Q: What does MACE-MPA-0 (machine-learned potential) give for Al3 Cu2 Mg1 in P4/mmm (remark: doubtful: it relaxed to a cell whose proportions differ from the given one's by over 8%)?
A: The G<sub>H</sub> is 21.63 GPa, the Hill-averaged Young's modulus is 59.61 GPa, the elastic constant C<sub>11</sub> is 95.09 GPa, the elastic constant C<sub>12</sub> is 67.25 GPa, the elastic constant C<sub>13</sub> is 77.13 GPa and the elastic constant C<sub>33</sub> is 107.4 GPa.

Q: What does r²SCAN give for Cd4 S1 Se2 Te1 in R3m?
A: The lattice parameter a is 4.364 Å, the cell parameter along the c axis is 42.84 Å, the density is 5.410 g/cm³ and the nearest-neighbor distance averaged over all atoms is 2.638 Å.

Task: estimate the r²SCAN result for PtZn3 in P63/mmc.
Answer: computed E<sub>g</sub> 0.00 eV

Task: estimate the r²SCAN result for Al1 B2 La1 O6 in R-3 (remark: without LO-TO splitting).
Answer: highest optical phonon frequency at Γ 1265 cm-1

Q: What does PBEsol give for Al3 B1 Sb4 in Amm2?
A: The V/N is 26.2 Å^3/atom.

Task: estimate the PBEsol result for Ba1 Cu2 Te2 in I4/mmm (remark: doubtful: the cell is unstable against strain in DFT).
Answer: elastic constant C<sub>11</sub> 98.56 GPa, elastic constant C<sub>12</sub> 20.80 GPa, elastic constant C<sub>13</sub> 39.61 GPa, elastic constant C<sub>33</sub> 80.10 GPa and elastic constant C<sub>44</sub> -33.41 GPa

Task: estimate the PBEsol result for Au1 S1 Te1 Y1 in R-3m (remark: without LO-TO splitting).
Answer: highest optical phonon frequency at Γ 286 cm-1

Task: estimate the rVV10 result for 1T-tantalum diselenide in P-3m1 (+2% uniaxial strain along [1-100]).
Answer: lowest zone-center optical phonon frequency (negative if imaginary) 135.3 cm-1

Q: What does r2SCAN+SOC give for In1 La1 Sn1 Zn1 in Pmmm?
A: The V/N is 25.4 Å^3/atom.

Q: What does r²SCAN give for Li2 Mg1 Si1 Te4 in I-42m (-2% uniaxial strain along [100])?
A: The static relative permittivity is 7.7.

Q: What does PET-MAD-S 1.6 (machine-learned potential) give for YGeTe in P4/nmm (remark: without LO-TO splitting)?
A: The highest optical phonon frequency at Γ is 171 cm-1.

Q: What does r²SCAN give for Al5P2AsBi2 in I-4m2?
A: The formation energy per atom is -0.34 eV/atom.

Q: What does r²SCAN give for Ca1 Mg5 Se6 in C2/m (at 8 GPa)?
A: The lattice parameter a is 6.575 Å, the unit cell dimension b is 11.39 Å, the cell parameter along the c axis is 6.572 Å, the density is 4.548 g/cm³, the nearest-neighbor distance averaged over all atoms is 2.628 Å and the smallest first-neighbour distance of magnesium is 2.586 Å.

Q: What does LDA give for C2 Ga2 Ta1 Ti3 in P3m1?
A: The computed E<sub>g</sub> is 0.00 eV.

Q: What does PET-OMat-S+D3(BJ) (machine-learned potential) give for Pt1 S3 Se3 Sn2 in P3m1 (-1.2% uniaxial strain along [0001])?
A: The V/N is 21.8 Å^3/atom.

Q: What does LDA give for Al4 As3 P1 in Pmm2 (-4.5% uniaxial strain along [001])?
A: The energy relative to the unstrained structure is 9.973 meV/atom and the uniaxial stress (+ tensile, − compressive) is -3.038 GPa.

Task: estimate the PBEsol+DMFT result for Al1 Nb1 in P4/nmm.
Answer: largest screened d-shell local moment in the paramagnetic phase 0.113 Bohr magnetons, maximum short-time (τ = 0) d-shell moment 1.744 Bohr magnetons and quasiparticle mass enhancement factor m*/m<sub>b</sub> 1.082

Q: What does MACE-MPA-0 (machine-learned potential) give for Hf2Ti2C in P-3m1?
A: The lowest zone-center optical phonon frequency (negative if imaginary) is 60.46 cm-1.

Q: What does HSE06 give for Mg1 O2 Zn1 in P4/mmm?
A: The formation energy per atom is -2.11 eV/atom.

Task: estimate the HSE06 result for KAg2PO4 in I-42m.
Answer: formation energy per atom -1.55 eV/atom

Task: estimate the HSE12s result for Ir1 Nb1 in Cmmm.
Answer: lowest zone-center optical phonon frequency (negative if imaginary) 102.0 cm-1

Q: What does PET-OMat-S (machine-learned potential) give for Lu2 Mg1 O6 Si1 in R-3?
A: The lowest zone-center optical phonon frequency (negative if imaginary) is 95.66 cm-1.

Task: estimate the LDA result for Al1 As1 In1 P1 in P3m1 (at 2 GPa).
Answer: computed E<sub>g</sub> 1.16 eV

Measurements on Zn2SiO4 (R-3) find a volume of 12.42 Å³/atom (diffraction).
Q: What does rigid-ion Morse (force field) give for Zn2SiO4 in I-42m?
A: The V/N is 12.3 Å^3/atom.

Q: What does PBEsol give for Al1 Au1 S2 in P6<sub>3</sub>/mmc?
A: The static relative permittivity is 10.6.

Q: What does r²SCAN give for Mg2 O4 Zr1 in Pbam?
A: The lowest zone-center optical phonon frequency (negative if imaginary) is 46.89 cm-1.

Task: estimate the HSE06 result for Au1 In2 Sb1 Sn2 in R-3m (remark: doubtful).
Answer: DOS near E<sub>F</sub> (about ±0.2 eV) 0.365 states/eV per atom

Q: What does HSE06 give for Ag1 Al1 Se4 Si1 in I-4 (remark: without LO-TO splitting)?
A: The highest optical phonon frequency at Γ is 423 cm-1.

Q: What does HISS give for Ca1 O4 Rb2 Th1 in P2/m (+3.6% biaxial strain in the (010) plane, other dimensions held)?
A: The computed E<sub>g</sub> (direct) is 5.019 eV.

Task: estimate the HSE06 result for Cs2 Ga1 In1 Se4 in C2.
Answer: formation energy per atom -1.09 eV/atom

Task: estimate the AM05 result for Ag1 Ba1 Si1 in P6<sub>3</sub>/mmc (on the lattice of BaCuSi).
Answer: DOS near E<sub>F</sub> (about ±0.2 eV) 0.589 states/eV per atom

Task: estimate the PBEsol result for Mg1 Se3 Zn2 in P6<sub>3</sub>mc.
Answer: bulk modulus 58 GPa